Computed values

* Ca2AuGe3 in Fmmm: r2SCAN ΔHf -0.67 eV per atom
* tetragonal CuGaSe₄Si in I4̄: HSE06 net spin moment 0.00 μB/atom
* CdZn3O4 in P21: r2SCAN+rVV10 calculated minimum direct band gap 0.76 eV [experimental value: CdZn3O4 (alloy, P63mc): band gap 2.46 eV (film, near-band-edge luminescence)]
* hexagonal Ba₄O₉Sb₂ in P6₃/m: r2SCAN calculated bandgap energy 3.92 eV
* monoclinic Bi₂O₁₃Sb₄ in C2/c: HSE06 calculated bandgap energy 1.84 eV
* orthorhombic Ca₂ClO₄V in Pbcm, neutral O vacancy defect: r2SCAN ΔM_tot per vacancy 0.00 μ_B
* Tb2ZnS4 in Pnma: r2SCAN ΔHf -1.98 eV per atom
* orthorhombic Ac₄GaN₅ in Cmc2₁: r2SCAN+rVV10 compression modulus 97 GPa
* tetragonal O₈PbSrW₂ in I4̄: r2SCAN+rVV10 shear modulus 32 GPa, elastic modulus (E) 85 GPa
* cubic zinc sulphate in F4̄3m: r2SCAN volumetric mass density 2.27 g/cm^3, energy relative to competing phases 96 meV per atom [experimental value: ZnSO4 (Pnma): density 3.8 g/cm³]
* triclinic GeO₆Pa₂ in P1̄, temperature: 300: Boltzmann equation in PET-MAD, on a structure that the potential relaxed and DFT didn't average phonon thermal conductivity at 300 K from Boltzmann transport with an ML potential 2.01 W m⁻¹ K⁻¹, BTE-calculated κ_latt in the direction of easiest heat flow at 300 K (ML interatomic potential) 2.35 W m⁻¹ K⁻¹, lowest principal lattice thermal conductivity (LTC) at 300 K from a phonon BTE calculation with a machine learning potential (MLP) 1.51 W m⁻¹ K⁻¹, max/min LTC anisotropy at 300 K (MLIP-BTE) 1.55, mean lattice contribution to the thermal conductivity at 300 K with all elements monoisotopic (Boltzmann equation, machine-learnt potential) 2.01 W m⁻¹ K⁻¹, average phonon broadening relative to mode frequency at 300 K from the BTE with a machine-learning force field 4.79 %
* monoclinic Be₂CuGaTe₄ in Pc, H at an interstitial site: the study of a defect (r2SCAN, against HSE06's band edges) ΔHf of the defect at EF = E_VBM + Eg/2 in its most favorable growth limit 1.85 eV
* orthorhombic AgAl₂GaP₂S₂ in Pmc2₁: HSE06 calculated bandgap energy 2.73 eV
* triclinic NNd₅Se₄ in P1̄: r2SCAN ΔHf -1.99 eV per atom
* GeTa4Te4 in Pbam, (130) surface: r2SCAN+rVV10 (remark: perhaps lowered by a distortion) surface energy γ 0.17 J/m²
* Rh3PbSn2 in P6/mmm, no spin: r2SCAN volumetric mass density 10.50 g/cm^3, cohesive energy 4.67 eV per atom, density of states at the Fermi energy 0.285 per eV per atom
* monoclinic CCuLa₄₇Ni₁₅ in Cm: r2SCAN ΔHf -0.14 eV per atom
* tetragonal Co₂FeMn in P4/mmm: r2SCAN shear modulus 118 GPa, elastic modulus (E) 293 GPa
* monoclinic AlLiMgNb₆O₁₁ in P2₁/m: r2SCAN volume 11.6 Å³ per atom
* rhombohedral Ba₃NaO₆Ta in R3̄c: r2SCAN net spin moment 0.00 μB/atom
* monoclinic O₈Si₇Sr₂₄Y in Pm: r2SCAN+rVV10 volume 26.1 Å³ per atom
* RuRh5Pd4Al8Ge2 in I-4m2: r2SCAN volume 15.2 Å³ per atom
* monoclinic FeMg₂N₆Ti₃ in C2/m: r2SCAN volume 9.7 Å³ per atom
* hexagonal CLu₂Y in P6₃mc: r2SCAN+D4 shear modulus 37 GPa, elastic modulus (E) 93 GPa